DFT results

Calculations on HfNbMn4Al2 in No. 123 with r2SCAN yield a maximum local magnetic moment of 3.22 μ_B, a net magnetization of 1.01 T, a magnitude of the spin polarization at the Fermi level of 22 % and an energy of the lowest non-ferromagnetic order relative to the ferromagnetic state of 16 meV per magnetic atom.
With r2SCAN, we obtain for Ni8Pt in I4/mmm a formation energy from the elements of -0.03 eV/atom.
With r2SCAN, we obtain for iron monoaluminide in No. 11 a V/N of 12.7 Å3/atom. As measured, FeAl (Pm-3m) has a volume of 12.32 Å³/atom (diffraction).
With r2SCAN, we obtain for a SrBeO2(10-12) slab in No. 152 a surface energy per unit area of 1.17 J/m2.
With r2SCAN, we obtain for the (10-12) surface of ZrNb3Fe8 in P3m1 a surface energy per unit area of 2.64 J/m2.
Calculations on Sr2Ag2BiAs in No. 59 with r²SCAN+rVV10 yield a formation energy from the elements of -0.80 eV/atom.
With r²SCAN+rVV10, we obtain for Hf2SnO6 in Pbcn a computed lowest direct bandgap of 4.40 eV.
With r²SCAN+U, we obtain for rutile-type zirconia in No. 136 a ρ_calc of 5.30 g cm⁻³. Experimentally, ZrO2 (monoclinic, P21/c) has a density of 5.83 g/cm³.
With PBEsol, we obtain for Cr3Th4N8 in No. 139 a formation energy from the elements of -1.39 eV/atom.
Calculations on NiMo6S8 in No. 2 with r2SCAN yield a maximum local magnetic moment of 1.09 μ_B, a net magnetization of 0.00 T, a magnitude of the spin polarization at the Fermi level of 0.00 % and an energy of the lowest non-ferromagnetic order relative to the ferromagnetic state of -6 meV per magnetic atom.
With r²SCAN+U, we obtain for RbFe3O5 in No. 202 a maximum local magnetic moment of 3.65 μ_B, a net magnetization of 0.00 T and an energy of the lowest non-ferromagnetic order relative to the ferromagnetic state of -286 meV per magnetic atom.
With r2SCAN, we obtain for NiRhSe4 in No. 10 a V/N of 18.9 Å3/atom.